Ba3HfZr2O9 [P-3m1], +3.38% shear strain between [0001] and [11-20]
functional: hybrid DFT (HSE06)
computed band gap: 4.7 eV

ordered ZnTe0.25Se0.75 [No. 215]
functional: hybrid DFT (HSE06)
computed band gap: 2.1 eV

Cd1 Mg1 O3 Zn1 [No. 160]
functional: GW (G0W0@r²SCAN)
computed band gap: 2.0 eV

Ag2RhCu [P4mm], on the lattice of Ir2RhCu
functional: hybrid DFT (HSE06)
computed band gap: 0.0 eV

LaHTeSe [Pm]
functional: M08-SO
computed band gap: 4.2 eV

ordered Mg0.5Zn0.5S [No. 122], uniaxial [110] strain of +3%
functional: hybrid DFT (HSE06)
computed band gap: 3.8 eV

B1 Ca1 P1 Pt2 [No. 107], lattice parameters set to CaCo2BP values
functional: hybrid DFT (HSE06)
computed band gap: 0.0 eV

Ag1 Ta1 Ti1 W1 [No. 99], lattice parameters set to TiTaWRu values
functional: N12-SX
computed band gap: 0.0 eV

Na3BrI2 [I4/mmm]
functional: r²SCANh
computed band gap: 5.0 eV

Cl1 Cs1 F6 [No. 148]
functional: hybrid DFT (HSE06)
computed band gap: 4.8 eV

Cl1 H2 I3 Y2 [No. 156]
functional: HSE06+D3
computed band gap: 4.0 eV

S2 Sr1 [No. 140]
functional: DD-r²SCANH
computed band gap: 3.0 eV
observed: S2 Sr1 (C2/c): band gap = 2.47 eV (nanostructure, diffuse reflectance)

Li1 O2 Rb1 Zn1 [No. 156]
functional: B1WC
computed band gap: 3.1 eV

Ge1 Y1 Zn2 [No. 123]
functional: AM05
computed band gap: 0.0 eV

F2 H1 Na3 [No. 71], uniaxial [001] strain of +1.6%
functional: DFT (r2SCAN)
computed band gap: 5.1 eV

Br2 I4 Na1 Rb2 Rh1 [No. 12]
functional: DFT-PBEsol
computed band gap: 1.3 eV